Within DFT (PBE), omega-phase Ti is found to have a length of lattice vector a of 4.580 Å, a unit-cell parameter c of 2.832 Å, a density of 4.636 g/cm^3, a mean distance to the closest neighbouring atom of 2.707 Å and a minimum interatomic distance of 2.644 Å. In the lab, it shows a = 4.627, c = 2.83 Å (polycrystal, X-ray diffraction). In the lab, Ti (hcp, P63/mmc) shows a density of 4.507 g/cm³ (293 K).
Within DFT (PBE), Mn1 Nb1 [Cmmm] is found to have a length of lattice vector a of 3.152 Å, a unit-cell parameter b of 4.494 Å, a unit-cell parameter c of 4.110 Å, a density of 8.434 g/cm^3, a mean distance to the closest neighbouring atom of 2.590 Å and a minimum interatomic distance of 2.590 Å.